{"formula": "Cu2ZnB2S5", "sg": "C2", "xc": "HSE06 hybrid DFT", "theoretical bandgap [eV]": 2.88}
{"formula": "La4O4Se3", "sg": "P-1, #2", "xc": "r2SCAN+rVV10, harmonic", "r2SCAN frequency of the lowest optical mode at Γ (negative values denote imaginary frequencies) [cm-1]": -57, "highest zone-centre mode frequency from r²SCAN, neglecting LO–TO splitting [cm-1]": 510, "r2SCAN minimum phonon frequency ω_min over cell-doubling modes (< 0 if imaginary) [cm-1]": -71, "max. imag. phonon freq. (r2SCAN, listed as negative, 0 if none) [cm-1]": -71, "maximum phonon frequency (r2SCAN) [cm-1]": 519}
{"formula": "Zr2Co4AlSn", "sg": "P4/mmm", "xc": "DFT (PBE)", "max. atomic moment [Bohr magnetons]": 0.87, "μ_0M_s [T]": 0.30, "absolute spin polarisation at the Fermi level [%]": 100, "energy by which FM order is favored over the best competing order [meV per magnetic atom]": 15}
{"formula": "Sr2VH2O2", "sg": "I4/mmm", "xc": "r2SCAN linear response", "width of the magnon spectrum calculated by linear response [meV]": 122, "Curie-Weiss temperature from linear response [K]": -730}
{"formula": "tantalum tetraiodide", "sg": "C2/m, #12", "xc": "HSE06 hybrid DFT", "theoretical minimum vertical gap between the valence and conduction bands [eV]": 1.18, "theoretical fundamental gap including spin–orbit effects [eV]": 0.93}
{"formula": "CaMgMo2N4", "sg": "P-3m1, #164", "xc": "HSE06 hybrid DFT", "theoretical bandgap [eV]": 0.83}
{"formula": "AsBeNa", "sg": "P63/mmc, #194", "xc": "the RPA on the volume (on PBEsol's orbitals)", "RPA atomic volume [A^3/atom]": 18.75, "experimental value": "volume = 18.85 Å³/atom (diffraction)"}
{"formula": "Rb2LiFeCl6", "sg": "P4/mbm", "xc": "r2SCAN+U+rVV10", "crystallographic density D_x [g/cm^3]": 3.04, "energy above the lowest-energy combination of other phases [meV atom⁻¹]": 27}